monoclinic RbK2Tl3I6 (space group C2/m, #12); DFT (PBEsol) (remark: doubtful: it relaxed to a cell whose proportions differ from the given one's by over 8%); longitudinal speed of sound in a polycrystal: 2.148 km/s; transverse speed of sound in a polycrystal: 1.120 km/s; elastic Debye temperature: 106.4 K
tetragonal KNaLi2S2 (space group P4mm, #99), neutral S vacancy (V_S) (site 2 of 2), 24-site supercell; TASK; computed widest gap near the Fermi level: 2.816 eV; computed gap between filled and empty levels: 1.668 eV
GaAl4P2As3 (space group Imm2), (100) surface, 7.9 Å film; HSE06 hybrid DFT; mean distance to the nearest neighbour: 2.376 Å; distance between the film's outermost nuclei: 6.672 Å; shortest distance between two atoms: 2.330 Å
tetragonal V2Ir3Al (space group P4/mmm, #123), (110) facet, slab thickness = 5.9 Å; HSEsol+SOC; computed band gap: 0.00 eV
tetragonal Ca2Zn7Al (space group P-4m2, #115), Sc-for-Ca substitution (Sc_Ca), 1-in-8 replacement; rev-vdW-DF2 (remark: doubtful: it includes the strain energy of another functional's geometry); substitution energy: 0.29 eV
AgMnO2 (space group C2/m); r2SCAN meta-GGA (remark: not the ground state); largest spin moment on one atom: 3.474 μB
rhombohedral SrTiO3 (strontium titanate) (space group R-3, #148), (10-11) facet, slab thickness = 4.4 Å; DFT (PBEsol); surface energy: 0.66 J/m²
Hf2ZrSeTe5 (space group P3m1), Ta substituting for Hf (next to 6 Te), 1 in 8; SOGGA; density of states within about 0.4 eV of the Fermi level: 0.315 states/eV per atom
cubic Si (silicon) (space group Ia-3, #206), substitutional W impurity (W_Si), 1-in-64 replacement; HSE12 (remark: doubtful: a hybrid seldom loses a moment, so this one has probably kept a false state from its start); computed widest gap near the Fermi level: 0.335 eV; computed gap between filled and empty levels: 0.335 eV; net spin moment of the cell: 0.000 μB; largest spin moment on one atom: 0.018 μB [lab value: undoped Si (Ia-3): band gap = 0.03 eV (far-infrared transmission)]
orthorhombic In2GaAlN4 (space group Amm2, #38), neutral Al vacancy (V_Al), 32-site supercell; revPBE0 (remark: doubtful: the cell, or its vacuum, may be too small for this result); computed widest gap near the Fermi level: 0.886 eV; computed gap between filled and empty levels: 0.886 eV; net spin moment of the cell: 1 μB; largest spin moment on one atom: 0.373 μB
CoAgAl3 (space group P3m1), Sn substituting for Al (8-fold site), 1 in 18; r2SCAN meta-GGA; density of states within about 0.4 eV of the Fermi level: 0.275 states/eV per atom
zinc-blende ZnS, W-for-Zn substitution (W_Zn), 1-in-16 replacement; DD-PBE0; computed widest gap near the Fermi level: 2.306 eV; computed gap between filled and empty levels: 1.181 eV [lab value: undoped ZnS (β, zincblende, F-43m): band gap = 3.84 eV]